DFT results

Ge$_{2}$Pb$_{2}$Se$_{3}$Te$_{3}$ in Cm, +3% axial strain in the [010] direction by PET-OMat-S (machine-learned potential) -> average volume per atom 29.1 Å^3/atom
CrMo$_{7}$N$_{8}$ in Pmm2, biaxial ε$_{∥}$ = +2.4%, (001) plane by MACE-MPA-0 (machine-learned potential) -> average volume per atom 10.0 Å^3/atom
MoTaTe$_{4}$ in P2/m by rVV10 -> average volume per atom 27.5 Å^3/atom
C$_{3}$GeSi$_{2}$ in P3m1 by PET-OMAD-S+D3(BJ) (machine-learned potential) -> average volume per atom 10.7 Å^3/atom
Ge$_{3}$O$_{8}$Sn in P2, +2% axial strain in the [001] direction by DFT-PBEsol -> average volume per atom 10.0 Å^3/atom
monoclinic O$_{2}$Zr by rigid-ion Morse (force field) -> average volume per atom 11.8 Å^3/atom [observed: volume = 11.72 Å³/atom (diffraction)]
F$_{4}$NaP in R$\bar{3}$m by DFT (LDA) -> average volume per atom 11.2 Å^3/atom
orthorhombic perovskite CdO$_{3}$Sn by SevenNet-0 (machine-learned potential) -> average volume per atom 12.7 Å^3/atom